Computed values

[r²SCAN] zinc-blende indium monophosphide, S dopant on a P site neighboring a Sn dopant on an In site: E_b (positive = bound) for S_{P}⁺ + Sn_{In}⁺ -> (S_{P}-Sn_{In})²⁺ = -0.55 eV
[r²SCAN] triclinic ZrBiO4 [P-1, No. 2]: heat of formation = -2.38 eV per atom
[HSE06] CaAl2Si2-type BaCd2As2 [P-3m1], K on Ba's site: ε(0/-) − E_v = 0.01 eV, E_c − ε(0/-) = 0.97 eV
[r²SCAN] B20 rhenium monosilicide: Re–Si nearest-neighbor distance = 2.39 Å
[HSE06] trigonal Cd2Na14O9 [P-3, No. 147], antisite Cd on the Na sublattice, site 6g at 0.04 0.36 0.09: ε(+/0) − E_v = 2.79 eV, E_c − ε(+/0) = 0.09 eV
[r2SCAN+rVV10 with HSE06 band edges] tetragonal GaInAg2Te4 [I-4, No. 82], vacancy on the Te sublattice: ε(2+/0) − E_v = 0.16 eV, E_c − ε(2+/0) = 0.97 eV, ε(0/-) − E_v = 0.49 eV, E_c − ε(0/-) = 0.64 eV, ε(-/2-) − E_v = 0.88 eV, E_c − ε(-/2-) = 0.25 eV
[r²SCAN] Gd0.375Y0.625TaO4 [C2/c, No. 15], substitutionally disordered alloy: average volume per atom = 12.4 Å³/atom
[r²SCAN] orthorhombic monostrontium ruthenate, Bi at infinite dilution (remark: it replaces Sr; with a chemical potential of -5.52 eV for the replaced atom): E_sol relative to the pure solute element = -0.48 eV
[r²SCAN] Si2N2O [Cmc21], P on Si's site next to P on Si's site: metastable ε(2+/+) − E_v = 3.26 eV, metastable ε(+/0) − E_v = 1.95 eV, metastable ε(0/-) − E_v = 4.98 eV, metastable ε(-/2-) − E_v = 4.56 eV
[r²SCAN] rhombohedral NbLaCa2O6 [R3, No. 146], small electron polaron: self-trapping energy = 0.79 eV, level depth from the CBM (E_CBM − E) = 1.81 eV, lattice distortion energy = 1.02 eV
[r2SCAN+rVV10] orthorhombic stannous selenide [Pnma, No. 62], (011)-oriented surface, Sn termination above Se, from the bulk band edges: ionization energy = 4.76 eV; vs observed: SnSe (orthorhombic (GeS-type, Pnma)): ionisation energy 4.92 eV ((100) face, XPS secondary cut-off)
[r2SCAN with HSE06 band edges] ABW-type AlRbSiO4, B dopant on a Si site, in the growth that favours it most (remark: further charges may be stable): midgap formation energy = 1.01 eV
[HSE06] m-hafnium(IV) oxide, Ba dopant on a Hf site neighboring a S dopant on an O site: ε(2+/0) − E_v = 2.31 eV, E_c − ε(2+/0) = 3.38 eV, ε(0/2-) − E_v = 2.75 eV, E_c − ε(0/2-) = 2.93 eV
[r2SCAN+rVV10 with HSE06 band edges] orthorhombic SnMgAsP [I212121, No. 24], Sb dopant on a Sn site: N_unpaired (q = +1) = 0.00, N_unpaired (q = 0) = 1, N_unpaired (q = -1) = 0.00
[HSE06] MnPS3 [R-3]: theoretical monolayer band gap = 3.12 eV
[r2SCAN+rVV10 with HSE06 band edges] monoclinic InBiS3 [P21/m, No. 11], antisite S on the In sublattice: E_ZPL (hole capture, initial charge -1) = 1.05 eV, reorganisation energy λ for hole capture by a centre of charge -1 = 0.51 eV, avg. phonon energy (h⁺ capture at q = -1) = 15 meV, lower limit on the Huang–Rhys factor for hole capture by a center of charge -1 = 33.5, classical barrier for nonradiative hole capture in charge state -1 = 0.14 eV, E_em (radiative h⁺ capture, initial charge -1) = 0.54 eV
[r2SCAN with HSE06 band edges] orthorhombic GaNdBaO4 [P212121, No. 19], N dopant on an O site, site 4a at 0.16 0.75 0.47, in the growth that favours it most: defect formation energy ΔH_D,q (q = +3, E_F = E_V) = -2.04 eV, defect formation energy ΔH_D,q (q = +2, E_F = E_V) = -1.22 eV, defect formation energy ΔH_D,q (q = 0, E_F = E_V) = 2.32 eV, defect formation energy ΔH_D,q (q = -1, E_F = E_V) = 4.53 eV
[HSE06] Sn6SiO8 [F-43m], (110) surface, ending in 2 Sn over O, from the bulk band edges: E_vac − E_CBM = 3.11 eV
[r2SCAN+rVV10 with HSE06 band edges] cubic Cd7MgTe8 [F-43m, No. 216], antisite Cd on the Te sublattice, site 16e at 0.62 0.62 0.62: ε(2+/+) − E_v = 0.95 eV, E_c − ε(2+/+) = 0.81 eV, ε(+/0) − E_v = 0.98 eV, E_c − ε(+/0) = 0.78 eV, ε(0/-) − E_v = 1.60 eV, E_c − ε(0/-) = 0.16 eV
[r²SCAN] CuGa0.375B0.625Se2 [I-42d], random alloy: avg. NN spacing (Ga–Se) = 2.40 Å, avg. NN spacing (B–Se) = 2.11 Å
[r2SCAN with HSE06 band edges] monoclinic Al4SiO8 [C2/m, No. 12], vacancy on the O sublattice, site 4i at 0.36 0 0.54, in the growth that favours it most (remark: further charges may be stable): midgap formation energy = 2.13 eV
[r2SCAN with HSE06 band edges] triclinic Ga27As26N [P1, No. 1], antisite As on the Ga sublattice, site 1a at 0.26 0.52 0.93, in the growth that favours it most (remark: further charges may be stable): defect formation energy ΔH_D,q (q = +2, E_F = E_V) = 1.66 eV, defect formation energy ΔH_D,q (q = +1, E_F = E_V) = 2.10 eV, defect formation energy ΔH_D,q (q = 0, E_F = E_V) = 2.93 eV
[r²SCAN] monoclinic AlGa3Sr3 [C2/m, No. 12], (001)-oriented surface, SrGa termination above SrGa and Sr: workfunction = 2.75 eV
[r²SCAN] rhombohedral Cu (copper) [R-3m, No. 166], (0001)-oriented surface, Cu termination above Cu: direction-averaged surface stress (tensile positive) = 1.9 N/m
[r2SCAN with HSE06 band edges] calcio-olivine (calcium orthosilicate) (remark: only lower bounds): p-type pinning level above the valence band edge = 0.61 eV, n-type pinning energy below the conduction band minimum = 0.00 eV
[r²SCAN] monoclinic gallium sesquioxide, Ge dopant on a Ga site neighboring H at an interstitial site: E_b (positive = bound) for Ge_{Ga}⁺ + H_{i}⁺ -> (Ge_{Ga}-H_{i})²⁺ = -0.36 eV
[r2SCAN+U] monoclinic MnMgBaF7 [P21/c, No. 14], (12-1)-oriented surface, a half-occupied layer of F termination above a half-occupied layer of F and F: E_surf = 0.52 J/m^2
[r2SCAN+rVV10] Ca5TeSe4 [I4/m], (310) surface, ending in Ca over Ca3TeSe4: outward relaxation of surface Ca atoms relative to the slab center = -0.09 Å
[HSE06] wurtzite gallium mononitride, P dopant on a N site neighboring a vacancy on the Ga sublattice (remark: P_N–v_Ga(0) can rearrange into a lower defect; P_N–v_Ga can rearrange into a lower defect; shallow levels aren't counted): most positive stable net charge = 0 e
[r2SCAN with HSE06 band edges] tetragonal CdAg2O4 [I41/a, No. 88], Y dopant on a Cd site, in equilibrium with the phases into which the crystal would decompose (remark: further charges may be stable): defect formation energy ΔH_D,q (q = +1, E_F = E_V) = -1.96 eV
[r2SCAN with HSE06 band edges] Ga3Al2P3S3 [Pmm2], P vacancy, site 1c at 0.5 0 0.74 (remark: further charges may be stable): zero-phonon transition energy for electron capture by the q = 0 defect = 1.53 eV, Franck–Condon shift for electron capture at charge 0 = 0.56 eV, average phonon energy for electron capture in charge state 0 = 20 meV, lower limit of the Huang-Rhys parameter for electron capture at q = 0 = 28.6, configuration-coordinate crossing-point barrier for electron capture by the 0 charge state = 0.42 eV, PL peak position for radiative electron capture by the 0 charge state = 0.97 eV
[r²SCAN] MnGaSn [I4/mmm], (101) surface, ending in half a plane of Mn over Sn: outward relaxation of surface Mn atoms relative to the slab center = -0.21 Å